Within rev-vdW-DF2, HgS2Te2Zn3 [P3m1] is found to have an E_form of -0.51 eV/atom.

WMoN2 [P-3m1] was studied in PET-OMat-S (machine-learned potential), where its bulk modulus B_0 equals 366 GPa.

Within r²SCAN, CrN2W [P3m1] (ordering with P3m1 symmetry, 6% of pairs unlike) is found to have a density of states within about 0.4 eV of the Fermi energy of 0.535 states/eV per atom.

Within GGA-PBE, PtSbSr [P-6m2] (-0.75% isotropic strain within the (0001) plane) is found to have an average volume per atom of 27.5 Å^3/atom.

ordered Sc0.8Al0.2N [I4/mmm] was studied in GGA-PBE, where its lowest zone-center optical phonon frequency (negative if imaginary) equals -90.79 cm^-1.

An atomically thin sheet of SSeZr (at the lattice parameters of SnSSe) was studied in LDA, where its ionization potential equals 6.03 eV.

Within GGA-PBE, AlO6Pb2Ta [P4/mmm] is found to have a bulk modulus B_0 of 175 GPa.

An atomically thin sheet of BiSbSe2Te (in-plane strain: +1.5%, biaxial) was studied in HSE06@PBE, where its ionization potential equals 5.91 eV.

CrO4TlV [Pmmn] was studied in PBE+U, where its net magnetic moment μ equals 0.00 μB/atom.

Within GGA-PBE, a sheet of GeTe is found to have a calculated lowest direct band-gap energy E_dir of 0.761 eV.

O3-NaCoO2 [R-3m] (+2.4% uniaxial strain along [1-100]) was studied in r²SCAN, where its a-axis length equals 2.933 Å, its c equals 15.36 Å, its ρ_calc equals 5.035 g cm⁻³, its mean distance to the closest neighbouring atom equals 2.029 Å, its shortest Co–X distance (X in the first shell) equals 1.937 Å and its distance from Co to its farthest first-shell neighbor equals 1.959 Å. As measured, unstrained NaCoO2 (O3-type layered, R-3m) has a = 2.886, c = 15.587 Å (300 K, hexagonal setting, synchrotron powder XRD).

Within PW91, Mn6IrAu [P-6m2] is found to have an E_form of -0.05 eV/atom.